First-principles data

According to r2SCAN+D4, Ga7AlSe5S3 (P3m1) has a theoretical Eg^dir of 1.802 eV.

According to DFT-r2SCAN, tetragonal rutile VO2 (spins up-up-down-down) has a density of states N(E) averaged over approximately EF ± 0.4 eV of 0.605 states/eV per atom, a highest spin moment of any atom of 0.964 μ_B and an energy with respect to the calculation started from parallel spins of 92.11 meV per V atom.

According to SCAN, PdTaF6 (Fm-3m) (remark: doubtful: it includes the strain energy of another functional's geometry) has a formation energy from the elements of -2.63 eV/atom.

At the DD-RSH-CAM level, Li2CdSTe (P3m1) (+1.5% biaxial strain in the (0001) plane) shows a theoretical Eg^dir of 2.705 eV.

According to HSE06+D3, C14H14Br2N2OZn (P-1) has a density ρ of 1.919 g/cc, a mean NN distance of 1.242 Å, a unit-cell edge length a of 8.052 Å, a unit-cell parameter b of 9.260 Å, a c of 10.56 Å and an avg. 1NN shell distance (Br site) of 2.360 Å.

At the PET-OMAD-S (machine-learned potential) level, Pb4SnSTe4 (I4/mmm) (-1.6% uniaxial strain along [001]) shows an atomic volume of 31.2 A^3/atom.

According to LDA (VWN), CoNi2 (Cmcm) has a density of states N(E) averaged over approximately EF ± 0.2 eV of 1.204 states/eV per atom, a spin polarization around the Fermi energy of -74.19 % and a highest spin moment of any atom of 1.669 μ_B.

According to DFT-PBEsol, Sb4GaP3As2 (Cm) (on the lattice of In4GaP3As2) has a mean NN distance of 2.498 Å and a mean bond length between the Sb site and its 4 nearest neighbours of 2.683 Å.

According to MACE-MPA-0 (machine-learned potential), CuO (Cmce) (+1% uniaxial strain along [100]) (remark: doubtful: it relaxed to a cell whose proportions differ from the given one's by over 8%) has an energy relative to the unstrained structure of 0.922 meV atom⁻¹ and a tension-positive uniaxial stress of 2.615 GPa.

At the DFT-PBEsol level, Zr2AlC MAX phase (P63/mmc) shows an atomic volume of 17.0 A^3/atom.

In the lab, C14H12Cl6Si2 (P-1) at ambient pressure shows a volume of 13.78 Å³/atom (293 K, diffraction). At the rVV10 level, C14H12Cl6Si2 (P-1) (at 1.5 GPa) shows an atomic volume of 11.9 A^3/atom.

According to DFT-PBEsol, Pb2ScTaO6 (Pmm2) has an average electron effective mass of 0.32 m0.

At the WC level, TlPbCl3 (Pnma) (on the lattice of TlPbBr3) (remark: doubtful: a control may not isolate what it is meant to, or may not be quite as described) shows a theoretical Eg of 3.14 eV.

At the SevenNet-0+D3(BJ) (machine-learned potential) level, Ba2In2O5 (Ima2) (+2% uniaxial strain along [010], other dimensions held) shows an energy relative to the unstrained structure of 3.031 meV atom⁻¹ and a tension-positive uniaxial stress of 2.745 GPa.

According to DFT-PBEsol, ordered Cd0.375Zn0.625S0.75Te0.25 (P3m1) (-0.8% biaxial strain in the (0001) plane) has an energy relative to the unstrained structure of 1.055 meV atom⁻¹ and an average in-plane normal stress (+ tensile, − compressive) of -0.913 GPa.

At the PBEsol+D3(BJ) level, In2Al2STe3 (P3m1) (-1% biaxial strain in the (0001) plane) shows an average electron effective mass of 0.17 m0.

At the HSE06+D3(BJ) level, Hf2Zr2NbS10 (P3m1) (-0.5% biaxial strain in the (0001) plane) shows a theoretical Eg of 0.00 eV.

At the HSE06+D3 level, C6H6N4O2 (P-1) (+3% biaxial strain in the (001) plane, other dimensions held) shows a theoretical Eg^dir of 4.104 eV, an energy relative to the unstrained structure of 1.351 meV atom⁻¹ and an average in-plane normal stress (+ tensile, − compressive) of 1.121 GPa.

At the DFT-PBEsol level, CsKTeSe (P3m1) (on the lattice of CsRbTeSe) shows a theoretical Eg of 0.37 eV.

At the SCAN level, V6C3B (R3) shows a density of states N(E) averaged over approximately EF ± 0.2 eV of 0.524 states/eV per atom.

At the DFT-r2SCAN level, Mn3FeHg2Al2 (Fmmm) (remark: doubtful) shows an atomic volume of 15.8 A^3/atom.

At the DFT-PBEsol level, Li6TeO6 (R-3) (remark: doubtful) shows a lowest q = 0 optical phonon frequency ν_opt (minus sign if imaginary) of -71.96 cm⁻¹, a one-third of the trace of the high-frequency dielectric tensor of 2.885, a zero-frequency electronic refractive index (directional average) of 1.699 and an optical birefringence (extraordinary minus ordinary) of -0.024.

At the DFT-HSE06 level, MnFe7 (Im-3m) (remark: doubtful) shows a lowest q = 0 optical phonon frequency ν_opt (minus sign if imaginary) of 98.51 cm⁻¹.

At the DFT-r2SCAN level, rock-salt YN (Fm-3m) (+1.6% biaxial strain in the (110) plane, other dimensions held) shows a lowest q = 0 optical phonon frequency ν_opt (minus sign if imaginary) of 155.3 cm⁻¹.